Calculated properties

* Mn₂Ni₃O₈ in C2/m: PBE+U formation energy -1.34 eV/atom
* Zr4TaC5 in I4/mmm, -1.6% uniaxial strain along [100]: DFT (PBEsol) density of states within about 0.2 eV of the Fermi level 0.205 states/eV per atom, energy relative to the unstrained cell 4.382 meV/atom, uniaxial stress, positive in tension -7.016 GPa
* SnSeTe, sheet, on the lattice of MoSeTe: optB88-vdW (remark: doubtful) work function 5.59 eV
* beta-SbO2 in C2/c: DFT (PBEsol) electron effective mass 0.78 m_e
* F₆MoNa₃ in Fm3̄m, at 15 GPa: HSE06@PBE largest spin moment on one atom 2.421 μB
* CGe₂Si₂Sn in P3m1, (0001) plane strained biaxially by -2%: DFT (PBEsol) calculated band gap 0.00 eV
* ordered HfS₀.₅Se₁.₅ in P3̄m1, P3̄m1 atomic arrangement with 25% mixed pairs: PBE+D3(BJ) density 7.366 g/cm³, mean distance to the nearest neighbour 2.626 Å, lattice constant a 3.688 Å, lattice constant c 23.96 Å
* BAl3As3Sb in Ima2: DFT (PBE) (remark: doubtful: it includes the strain energy of another functional's geometry) formation energy -0.12 eV/atom
* ordered PtGe₀.₅Si₀.₅ in P2₁: PET-OMat-S (machine-learned potential) formation energy -0.43 eV/atom
* S₄SnZr, nanosheet: rev-vdW-DF2 lowest optical phonon at the zone centre (negative if imaginary) 14.14 cm⁻¹
* AsNb in I4₁md, (100) plane strained biaxially by -1.5%: DFT (PBEsol) lattice constant c 11.42 Å, density 8.258 g/cm³, mean distance to the nearest neighbour 2.589 Å, shortest distance from Nb to its first shell of neighbours 2.581 Å, longest distance from Nb to its first shell of neighbours 2.600 Å, strain normal to the (100) plane 1.517 % [observed: unstrained AsNb (tetragonal, I41md): a = 3.454, c = 11.684 Å (powder, 300 K, synchrotron XRD), density 7.93 g/cm³]
* ordered Cd₀.₅Hg₀.₅S₀.₅Se₀.₅ in R3m, -4.5% (0001) biaxial strain, out-of-plane dimension fixed: hybrid DFT (HSE06) calculated smallest direct gap 0.903 eV
* Hg4GeS6 in Cc, +1.5% biaxial strain in the (001) plane: HSE06@PBE calculated band gap 1.10 eV
* ordered BaZr₀.₅Ti₀.₅O₃ in P4/mmm, at 16 GPa: MACE-MPA-0 (machine-learned potential) volume 13.1 Å³/atom
* wurtzite AsGa in P6₃mc: SCAN formation energy -0.37 eV/atom [observed: AsGa (F-43m): formation enthalpy -71 kJ/mol (298 K)]
* CdO₂Pb in P2₁/m: PBE+D3(BJ) hole mass (harmonic mean over directions) 0.786 m_e
* La3FeAl2O9 in Cmmm, +4.5% biaxial strain in the (001) plane, other dimensions held: DFT (PBEsol) mean distance to the nearest neighbour 2.072 Å, shortest distance from Fe to its first shell of neighbours 1.881 Å, longest distance from Fe to its first shell of neighbours 2.048 Å
* AuScO2 in P63/mmc, +3% biaxial strain in the (0001) plane, other dimensions held: DFT (LDA) calculated band gap 2.00 eV
* PdPtSiSn in Pmc2₁: DFT (PBEsol) calculated band gap 0.00 eV
* AlInO₃ in Imma: vdW-DF (remark: without LO-TO splitting) highest zone-center phonon 677 cm-1
* Co in Fd3̄m: EAM (force field) bulk modulus 199 GPa [observed: Co (hcp, P63/mmc): bulk modulus 186 GPa]
* ordered Sr₀.₅Ca₀.₅ZrO₃ in P4/mmm, lattice parameters set to SrCaTi₂O₆ values: DFT (PBE) mean distance to the nearest neighbour 2.117 Å, mean distance from the Zr site to its 6 nearest neighbours 1.957 Å
* Co₁₁Ti₅ in P4mm, +1.6% (100) biaxial strain, out-of-plane dimension fixed: MEAM (force field) energy relative to the unstrained cell 7.214 meV/atom, mean in-plane stress, positive in tension 5.816 GPa
* BaO₆V₃ in R3m: DFT (r2SCAN) magnetic moment 0.50 μB/atom
* ordered SnCd₂Se₁.₅Te₁.₅ in Cm: MACE-MPA-0 (machine-learned potential) lowest optical phonon at the zone centre (negative if imaginary) 25.35 cm⁻¹
* SnZnO2 in P4mm, at 2 GPa: mBJ calculated band gap 1.88 eV
* Bi₂NiRu in P3̄m1, (0001) plane strained biaxially by +0.8%: DFT (PBEsol) density of states within about 0.2 eV of the Fermi level 0.746 states/eV per atom
* N₂VW in P3m1: DFT (PBE) density of states within about 0.2 eV of the Fermi level 0.626 states/eV per atom, mean Fermi velocity 2.410 10⁵ m/s, spin polarisation near the Fermi level 49.20 %, largest spin moment on one atom 0.607 μB
* NVW in P4/nmm, lattice parameters set to ZrWN values: DFT (PBEsol) mean distance to the nearest neighbour 2.098 Å, mean distance from the V site to its first shell of neighbours 2.068 Å
* Al₃AsP₂ in P3m1, (0001) plane strained biaxially by +1.6%: DFT (LDA) electron effective mass 0.32 m_e
* marcasite-type RuSb₂, (001) plane strained biaxially by -2.4%: vdW-DF-C09 volume 20.9 Å³/atom [observed: unstrained RuSb2 (Pnnm): volume 21.05 Å³/atom (diffraction)]
* IPW, nanosheet, in-plane strain: +3%, biaxial: DFT (PBE) (remark: doubtful) density of states within about 0.2 eV of the Fermi level 0.408 states/eV per atom